r2SCAN+D3(BJ) gives an isolated sheet of rhombohedral zirconium nitride chloride (ZrNCl) [R-3m] (2 layers) an ionization potential (IP) of 6.85 eV.
DFT-r2SCAN gives ellisite (Tl3AsS3) a volume of 27.7 Å³/atom. Experiment gives it a volume of 26.41 Å³/atom (diffraction).
PBE+D3 predicts that the hexagonal lithium phosphide(11-20) surface (6.3 Å film) has an electron affinity of 3.27 eV.
DFT (LDA) gives a slab model of the (0001) surface of metallic lead (Pb) (about 15 Å thick, with Ge for the outermost Pb) a work function Φ of 4.58 eV.
WC gives a neutral Sn vacancy in YAuSn [P63mc] (36-atom cell) an electronic DOS in a window of about ±0.4 eV centered on the Fermi energy of 0.330 states/eV per atom.
vdW-DF-cx predicts that tetragonal dinickel boride (Ni2B) [I4/mcm] has an electronic DOS in a window of about ±0.2 eV centered on the Fermi energy of 0.612 states/eV per atom.
SCAN gives a mercury atom occupying a lithium lattice site (HgLi) in hexagonal RbLiO [P6_3/mmc] (1 in 8) a calculated largest eigenvalue gap in the neighborhood of the Fermi level of 1.717 eV and a calculated E_gap (HOMO-LUMO) of 0.000 eV.
DFT-PBEsol gives the trigonal CdZnO2(11-20) surface [P3m1] (6.8 Å film) an ionization potential (IP) of 5.89 eV.